Compound; Space group; System; Method; Remark; Result; measured
TiGeCSi(11-20) surface; P3m1; slab thickness = 3.6 Å; DFT (PBEsol); -; EA 3.3 eV; -
Ge3C; P6_3mc; neutral C(i) center, 32 atoms per supercell; AM05; -; density of states within about 0.4 eV of the Fermi energy 0.222 states/eV per atom; -
GaAs(110) surface; -; slab thickness = 22.4 Å; optB88-vdW; -; ionization potential (IP) 5.0 eV; ionisation energy 5.47 eV ((110) face, 300 K, photoelectric threshold)
SrPbHfTiO6; I-4; -; DFT (PBE); doubtful: the cell and its end members may not have kept one structure; enthalpy of mixing ΔH_mix from the I4/m end members Sr2HfTiO6 and Pb2HfTiO6 -1.144 meV per atom; -
Hf3Nb2C2N3; Imm2; -; DFT (r2SCAN); -; density of states within about 0.4 eV of the Fermi energy 0.361 states/eV per atom; -
GeS(11-20) surface; R3m; slab thickness = 3.8 Å; RPBE; -; EA 3.7 eV; GeS (Pnma): electron affinity 4.11 eV (photoemission ionisation energy minus band gap)
delta-TiH2; Fm-3m; neutral V(H) center, 48-atom supercell, H-rich conditions; DFT (PBE); doubtful: it includes the strain energy of another functional's geometry; energy of formation 0.7 eV; -
SiNb2N3(10-10) surface; P-3m1; slab thickness = 5.0 Å; PET-OMAD-S (machine-learned potential); -; surface formation energy 1.9 J/m^2; -
TiIrSi2; -; slab cut parallel to the (100) plane, approximately 8 Å thick, indexed in the ordered unit cell, with Ru on the outermost Ir sites; DFT (PBEsol); -; "mean nearest-neighbour (NN) spacing 2.415 Å; vertical distance between the top and bottom atoms 6.136 Å; shortest interatomic distance between a substituted site and the remainder of the film 2.276 Å"; -
CuZnO2(11-20) surface; P3m1; slab thickness = 8.0 Å; DFT (PBEsol); -; density of states within about 0.2 eV of the Fermi energy 0.694 states/eV per atom; -
γ''-Ni3Nb; I4/mmm; -; DFT (PBE); -; "lattice parameter a 3.638 Å; unit-cell edge length c 7.489 Å; crystallographic density D_x 9.012 g/cc; mean nearest-neighbour (NN) spacing 2.572 Å; minimum distance between any two atoms 2.572 Å"; a = 3.62, c = 7.41 Å (diffraction)
γ-TaNO(100) surface; -; slab thickness = 6.2 Å; PW91; -; ionization potential (IP) 7.4 eV; -
IrCoGeSi(001) surface; P2_1; slab thickness = 9.4 Å; DFT (PBEsol); -; "mean nearest-neighbour (NN) spacing 2.341 Å; slab thickness between the outermost nuclei 8.806 Å; minimum distance between any two atoms 2.239 Å"; -
W3MoS6Se2; Cm; -; MACE-MPA-0+D3(BJ) (machine-learned potential); -; formation energy -0.9 eV atom⁻¹; -
TaNbP2; Imm2; -; DFT (PBE); -; volume 16 Å³/atom; -
Ni4SnSi3; Pmm2; -; rSCAN; -; density of states within about 0.4 eV of the Fermi energy 0.308 states/eV per atom; -